Y2PdGe in Amm2, (010) surface, 3.9 Å film; PBEsol+DMFT; calculated energy gap: 0.0 eV
Pt₂Si in P31m, Ca_Pt (4-fold site), 1 in every 18 substituted; HSE06; mean density of states in a window of roughly ±0.4 eV centred on EF: 0.207 states/eV per atom
(101̄1)-oriented hexagonal TiB₂ surface, 6.1 Å thick film; HSE06; calculated energy gap: 0.0 eV [observed: bulk TiB2 (P6/mmm): band gap 0 eV (a metal, no gap)]
Al₃Sc₄N₇ in Cm, O_N (site 4 of 7), 1 in every 21 substituted; r²SCAN; unit-cell parameter a: 10.11 angstrom; cell length b: 3.045 angstrom; cell parameter along the c axis: 9.220 angstrom; doped-site bond distance d_avg, averaged over the 6 nearest neighbours: 2.229 angstrom; relative variation of the volume per atom: -0.275 %
YInI6 in C2, sheet, 3 layers; r²SCAN; conduction band minimum below the vacuum level: 4.6 eV
CaMg2AsSb in P3m1, (11-20) surface, 11.2 Å film; HSE06; conduction band minimum below the vacuum level: 3.1 eV
Cu₉Pd₂Rh in P4/mmm, V_Rh⁰, 48 atoms per supercell; vdW-DF2; mean density of states in a window of roughly ±0.4 eV centred on EF: 0.485 states/eV per atom
CrHfAs in P6̄2m; r2SCAN+rVV10; mean density of states in a window of roughly ±0.4 eV centred on EF: 0.741 states/eV per atom
(010)-oriented KCl₂ surface in C2/m, 8.7 Å thick film; PBEsol; ionization potential (IP): 6.1 eV
Ca4GeS5 in I4; HSE06; calculated direct band gap: 3.341 eV
ordered Mg₀.₅Zn₁.₅LaGa₂ in C222, Sn_Ga (site 2 of 3), 1 in every 12 substituted; r2SCAN+SOC; mean density of states in a window of roughly ±0.4 eV centred on EF: 0.304 states/eV per atom
trirutile Bi₂MgO₆, Fe_Bi, 1 in every 8 substituted; PBE0-1/3; calculated largest Eg near the Fermi energy: 2.234 eV; calculated E_gap (HOMO-LUMO): 2.234 eV; total magnetization of the cell: 3 μB; highest spin moment of any atom: 3.069 μB [observed: undoped Bi2MgO6 (trirutile, P42/mnm): band gap 1.66 eV (powder, UV-Vis diffuse reflectance)]
RuBe₂ in P6₃/mmc, Ru_Be⁰ (site 1 of 2), 36 atoms per supercell; HSE06; mean density of states in a window of roughly ±0.4 eV centred on EF: 0.488 states/eV per atom
Ag6Al in C2/m; EAM (force field); Voigt–Reuss–Hill shear modulus: 29.91 GPa; Young's modulus (Voigt–Reuss–Hill average): 81.53 GPa; polycrystalline Poisson's ratio ν (Hill average): 0.363; polycrystalline longitudinal sound velocity: 3.841 km s⁻¹; aggregate shear-wave velocity VS: 1.781 km s⁻¹; Debye temperature from elastic constants: 232.4 K
PdTi₃ in Pm3̄n, Cd_Pd, 1 in every 8 substituted; r²SCAN; substitutional energy: 1.4 eV
(100)-oriented SnSrLi₂Se₄ surface in I4̄2m, 10.5 Å thick film; HISS+SOC; calculated direct band gap: 3.223 eV
Al₂CoRu in Pmm2, Ru_Co⁰ (next to 8 Al, 4 Co and 2 Ru), 24-atom supercell, elemental reference states; PBEsol; ΔEf: 0.0 eV
ScAcO₃ in Imma; optB86b-vdW; calculated largest Eg near the Fermi energy: 4.043 eV; calculated E_gap (HOMO-LUMO): 4.043 eV
Mn₂Ge in Fmmm; rev-vdW-DF2; mean density of states in a window of roughly ±0.4 eV centred on EF: 1.046 states/eV per atom; spin polarization ratio near the Fermi energy: -5.53 %; highest spin moment of any atom: 3.039 μB
AlCoTi₂ in I4/mmm, Al_Co⁰, 32-atom supercell, elemental reference states; SevenNet-0 (machine-learned potential); ΔEf: 1.3 eV
ordered In₀.₇₅Ga₀.₂₅As₀.₅Sb₀.₂₅P₀.₂₅ in C2; MACE-MPA-0 (machine-learned potential); ΔHf: -0.2 eV per atom
Ga₈NiCo₃Ba₄ in Cm; PET-OMat-S (machine-learned potential); ΔHf: -0.3 eV per atom
WPt4Cu3 in C2/m; r2SCAN+SOC; mean density of states in a window of roughly ±0.4 eV centred on EF: 0.493 states/eV per atom
ordered Hg₀.₅Zn₀.₅Te in C222; r²SCAN; unit-cell parameter a: 6.359 angstrom; cell length b: 18.90 angstrom; cell parameter along the c axis: 6.343 angstrom
InCuRhNb in F4̄3m, vanadium at the Nb position, 1 in every 8 substituted; r2SCAN+SOC; substitutional energy: 0.6 eV
NiCu₃RuCoW₂ in C2/m; HSE06 (remark: doubtful); Voigt–Reuss–Hill shear modulus: 82.27 GPa; Young's modulus (Voigt–Reuss–Hill average): 218.0 GPa; polycrystalline Poisson's ratio ν (Hill average): 0.325; polycrystalline longitudinal sound velocity: 5.050 km s⁻¹; aggregate shear-wave velocity VS: 2.571 km s⁻¹; Debye temperature from elastic constants: 365.2 K
(110)-oriented Ga₃Ru₂Ca surface in Cmcm, 6.0 Å thick film; r²SCAN; surface energy: 1.4 J/m²
Cu₂SrO₂ in I4₁/amd, Sc_Cu, 1 in every 12 substituted; r2SCAN+D3(BJ); calculated largest Eg near the Fermi energy: 1.222 eV; calculated E_gap (HOMO-LUMO): 0.252 eV [observed: Cu2SrO2 (I41/amd): band gap 3.2 eV (p-type)]
Al₃PtTaTi in Amm2, Ni_Pt, 1 in every 6 substituted; BEEF-vdW; mean density of states in a window of roughly ±0.4 eV centred on EF: 0.503 states/eV per atom
(100)-oriented Ga₂NbTa₂ surface in P4/mbm, 3.4 Å thick film; PBEsol; surface energy: 2.7 J/m²
ordered AgAlS₀.₅Se₁.₅ in C2; PBEsol; mean atomic volume: 23 Å^3/atom
orthorhombic Sb2Se3 in Pnma, sheet, 1 layer; HSE06@PBE; calculated energy gap: 1.3 eV [observed: bulk Sb2Se3 (Pnma): band gap 1.2 eV (300 K)]